Calculated properties

Formula; Space group; System; observed; Functional; Remark; Result
Ti2VCN2; I4mm, No. 107; neutral nitrogen vacancy (Vac_N) (next to 5 Ti and 1 V), supercell size: 30 atoms, reference: pure elements; -; vdW-DF-cx; doubtful: it includes the strain energy of another functional's geometry; formation energy 3.16 eV
Mn2FeSi (manganese iron silicide); I4/mmm, No. 139; neutral manganese vacancy (VMn) (next to 4 Fe and 4 Mn), supercell size: 32 atoms, reference: pure elements; -; r²SCAN; doubtful: the cell may not be fully relaxed; formation energy 0.67 eV
Zr-Ru compound Zr5Ru; P4/mmm, No. 123; -; -; GGA-PBEsol; -; "average DOS within approximately ±0.2 eV of the Fermi level 1.019 states/eV per atom; Voigt–Reuss–Hill shear modulus 49.85 GPa; aggregate Young's modulus Y (VRH) 130.9 GPa; elastic stiffness c11 212.8 GPa; elastic stiffness c12 72.86 GPa; elastic stiffness c13 87.38 GPa"
Na4TlI5 (sodium thallium iodide); Immm, No. 71; -; -; PET-MAD-S 1.6+D3(BJ) (machine-learned potential); -; bulk elastic modulus 19 GPa
In3Ga5P7As; Pmm2, No. 25; neutral antisite indium on the phosphorus sublattice (InP) (site 1 of 7), 32-atom supercell; -; HSE; doubtful: the moment doesn't fit the electron count, so bands are partly filled on this k-mesh; "calculated widest DOS gap near the Fermi level EF 0.244 eV; calculated E_LUMO − E_HOMO 0.000 eV; net spin magnetic moment per cell 1 μ_B; max. atomic spin moment ms 0.154 μ_B"
V5MoSi2 (vanadium molybdenum silicide); P-4m2, No. 115; substitutional titanium impurity at the vanadium site (Ti_V) (site 1 of 2), 1 out of 20; -; r²SCAN; -; substitution energy E_sub 0.30 eV
Rh-Pd-Zn-Ga compound RhPdZnGa; -; (110) film, approximately 8 Å thick, with Sn on the outermost Ga sites; -; rev-vdW-DF2; -; work function Φ 4.78 eV
Nb4MoCN4; P3m1, No. 156; -; -; HSE; -; average DOS within approximately ±0.4 eV of the Fermi level 0.115 states/eV per atom
Cr-Ni compound CrNi5; P-62m, No. 189; (10-10) slab, d_slab = 3.7 Å; -; GGA-PBEsol; -; "⟨dNN⟩ 2.372 Å; vertical distance between the film's topmost and bottommost nuclei 2.362 Å; shortest nearest-neighbor distance 2.348 Å"
Fe3SnGe; -; (10-11) film, about 8 Å thick (on the ordered crystal's own axes); -; mBEEF; -; work function Φ 4.72 eV
Nb-Cr-Ga compound NbCr4Ga; F-43m, No. 216; substitutional tin impurity at the gallium site (SnGa), 1 out of 4; -; PET-OMat-S (machine-learned potential); -; substitution energy E_sub 0.26 eV
Pd-Cu-Zn compound PdCuZn2; P4/mmm, No. 123; substitutional indium impurity at the palladium site (InPd), 1 out of 8; -; BEEF-vdW; -; average DOS within approximately ±0.4 eV of the Fermi level 0.314 states/eV per atom
YGeS(100) surface; I4/mmm, No. 139; d_slab = 5.6 Å; -; GGA-PBEsol; doubtful; average DOS within approximately ±0.2 eV of the Fermi level 0.486 states/eV per atom
Zr3Ti3SiAs2; P-62m; (10-10) surface, 6.0 Å film; -; r²SCAN; -; surface energy γ 1.96 J/m²
ZrTiCu2Si4; P4mm; neutral Zr vacancy, 32-atom cell; -; HSE12s; -; average DOS within approximately ±0.4 eV of the Fermi level 0.323 states/eV per atom
Ti3Nb2Al2C3 (titanium niobium aluminum carbide); R-3m, No. 166; neutral titanium vacancy (VTi) (6-fold site), 40-atom supercell; -; r2SCAN+SOC; -; average DOS within approximately ±0.4 eV of the Fermi level 0.315 states/eV per atom
Ti4RhBi2; C2/c; neutral Ti vacancy, 28-atom cell; -; HSE; doubtful: the average over energy may be far from the value at the Fermi level itself, and can even change the other way; average DOS within approximately ±0.4 eV of the Fermi level 0.596 states/eV per atom
Cr3Al4; I4/mmm; neutral Al vacancy (next to 8 Al and 6 Cr), 35-atom cell; -; rVV10; -; max. atomic spin moment ms 1.930 μ_B
B11 TiAg; P4/nmm, No. 129; -; -; rev-vdW-DF2; -; average DOS within approximately ±0.4 eV of the Fermi level 0.618 states/eV per atom
PdSe2 (palladium diselenide); Pa-3, No. 205; substitutional oxygen impurity at the selenium site (OSe), 1 out of 16; -; DFT-LDA; -; average DOS within approximately ±0.4 eV of the Fermi level 0.568 states/eV per atom
L12 Pt3In; Pm-3m, No. 221; substitutional iridium impurity at the platinum site (IrPt), 1 out of 24; -; r²SCAN; -; "cell parameter a 4.012 Å; average bond length at the dopant site (12 nearest neighbors) 2.823 Å; relative change in volume per atom -0.193 %"
Sc3AsS2; P-3m1, No. 164; -; -; PET-MAD-S 1.6 (machine-learned potential); -; "Voigt–Reuss–Hill shear modulus 57.68 GPa; aggregate Young's modulus Y (VRH) 142.7 GPa; elastic stiffness c11 162.3 GPa; elastic stiffness c12 45.70 GPa; elastic stiffness c13 62.95 GPa; elastic stiffness c33 146.0 GPa"
Ti3Cu3O (titanium copper oxide); Fd-3m, No. 227; -; -; mBEEF; doubtful: it includes the strain energy of another functional's geometry; formation energy -0.89 eV/atom
ScAl5N6 (scandium aluminum nitride); P-4m2, No. 115; neutral nitrogen vacancy (VN) (site 2 of 3), 48-atom supercell; -; rSCAN; doubtful: the moment doesn't fit the electron count, so bands are partly filled on this k-mesh; "calculated widest DOS gap near the Fermi level EF 2.155 eV; calculated E_LUMO − E_HOMO 0.000 eV"
Rh-Ni compound Rh4Ni; I4/m, No. 87; -; -; r2SCAN+rVV10; -; average DOS within approximately ±0.2 eV of the Fermi level 1.428 states/eV per atom
Fe3Si; Fm-3m; In substituting for Si, 25% In; -; PBEsol+DMFT; -; "maximum long-time d-shell magnetic moment in the paramagnetic phase 2.367 μ_B; maximum equal-time d-shell moment 2.625 μ_B"
Ba6PN2; P-1, No. 2; neutral interstitial oxygen atom (O_i), supercell size: 36 atoms, reference: pure elements; -; MS-PBEl; doubtful: it includes the strain energy of another functional's geometry; formation energy -4.59 eV
Mg4AgGa5; P4/mmm; (101) surface, 8.9 Å film; -; DFT-LDA; -; work function Φ 4.07 eV
Y-Pt compound Y3Pt; Pnma, No. 62; (001) slab, d_slab = 16.1 Å; -; r2SCAN+rVV10; -; surface energy γ 1.39 J/m²
Sn3Pt2S8Se2; P3m1; -; -; r2SCANh+SOC; -; "calculated widest DOS gap near the Fermi level EF 1.080 eV; calculated E_LUMO − E_HOMO 1.080 eV"
clinopyroxene magnesium metagermanate; -; -; MgGeO3 (Pbca): optical gap = 5.68 eV (polycrystal, 295 K, diffuse reflectance); GGA-PBEsol; -; "calculated widest DOS gap near the Fermi level EF 2.589 eV; calculated E_LUMO − E_HOMO 2.589 eV"
Ag6P2TeS7; Pm, No. 6; -; -; PBEsol+D3; doubtful: it includes the strain energy of another functional's geometry; mixing enthalpy with respect to Pmn21 Ag3PS4 and Pmn21 Ag3PTe4 9.965 meV atom⁻¹